Computed values

HfIrPtSc in F$\bar{4}$3m, #216 | r²SCAN | calculated E$_{gap}$ 0.0 eV
Br$_8$CsFe$_2$Sr in P$\bar{1}$, #2 | HSE06 | calculated E$_{gap}$ 1.2 eV
MnRhTe$_4$ in P2/m, #10 | HSE06 | calculated E$_{gap}$ 0.0 eV
LaSbSe in P4/nmm | HSE06 | calculated E$_{gap}$ 0.0 eV
KIn3 in Cmcm | HSE06 | calculated E$_{gap}$ 0.0 eV
O$_8$PbTeTl$_2$ in P2/m, #10 | r²SCAN | calculated E$_{gap}$ 0.1 eV
CaFe$_2$O$_{12}$Se$_4$ in P1, #1 | r2SCAN+U | calculated E$_{gap}$ 2.4 eV
brownmillerite-type C2A | GW (G0W0@r2SCAN) | calculated E$_{gap}$ 6.4 eV
Cl$_5$K$_2$NOs in Pnma, #62 | HSE06 | calculated E$_{gap}$ 3.3 eV
AgMnPSr in P4/nmm, #129 | HSE06 | calculated E$_{gap}$ 0.0 eV
MnZr4S8 in R-3m | HSE06 | calculated E$_{gap}$ 0.0 eV
AgBr$_2$Cl$_2$Rb$_2$ in Pmm2, #25 | HSE06 | calculated E$_{gap}$ 1.4 eV
bismuth antimonide in Imm2, #44 | r2SCAN+rVV10 | calculated E$_{gap}$ 0.0 eV
CdPd2PtO6 in Cmmm | HSE06 | calculated E$_{gap}$ 0.4 eV
NbO2I in Pnma | HSE06 | calculated E$_{gap}$ 1.7 eV
silver bismuth tungstate in I$\bar{4}$, #82 | HSE06 | calculated E$_{gap}$ 3.9 eV
tantalum(IV) oxide in I4$_1$/a, #88 | HSE06 | calculated E$_{gap}$ 1.1 eV; vs measured: TaO2 (P42/mnm): band gap 0.3 eV (film, spectroscopic ellipsometry)
CoIn$_2$Se$_4$ in I$\bar{4}$2m, #121 | HSE06 | calculated E$_{gap}$ 2.0 eV
CuZnGaSe3 in Cm | HSE06 | calculated E$_{gap}$ 1.2 eV
Ta2Si2O8(SO4) in Cc | HSE06 | calculated E$_{gap}$ 5.6 eV
Ag$_2$GeSTe$_2$ in Cmc2$_1$, #36 | HSE06 | calculated E$_{gap}$ 0.7 eV
Rh$_2$Y$_2$Zn in Immm, #71 | r²SCAN | calculated E$_{gap}$ 0.0 eV
C13H13F2NO5 in P-1 | HSE06 | calculated E$_{gap}$ 3.2 eV
AsBa$_6$P$_2$S in P2$_1$/c, #14 | HSE06 | calculated E$_{gap}$ 0.0 eV